Compound; Space group; Case; measured; Functional; Computed band gap Eg [eV]
scheelite-type CaMoO4; I41/a; (001) surface, 8.5 Å film; bulk CaMoO4 (tetragonal scheelite, I41/a): band gap = 3.79 eV (powder, UV-vis diffuse reflectance); r2SCAN; 3.76